DFT results

columbite TiO2 by DFT-PBE -> computed Eg 2.69 eV; vs experiment: TiO2 (Pbcn): band gap 3.18 eV (powder, nanostructure, valence-loss EELS and UV-VIS diffuse reflectance)
Sn3GeO8 in P2, +2% uniaxial strain along [010], other dimensions held by HSE06@PBE -> computed Eg 2.81 eV
PbMg2Si in #194 by DFT-PBE -> computed Eg 0.00 eV
Sn3N4 in #159 by DFT-HSE06 -> computed Eg 1.57 eV; vs experiment: Sn3N4 (γ, spinel, Fd-3m): band gap 1.55 eV
MgZnO2 in Cm by HSE06@PBE -> computed Eg 3.58 eV; vs experiment: MgZnO2 (alloy, P63mc): band gap 4.5 eV (film)
MnCoAs4 in P2/m, +2% biaxial strain in the (001) plane by DFT (LDA) -> computed Eg 0.00 eV
stishovite (SiO2), -1.5% axial strain in the [100] direction by DFT-PBEsol -> computed Eg 5.41 eV; vs experiment: unstrained SiO2 (P42/mnm): optical gap 8.75 eV (single crystal, 290 K, optical absorption threshold)
ScGaN2 in R-3m by DFT (LDA) -> computed Eg 1.37 eV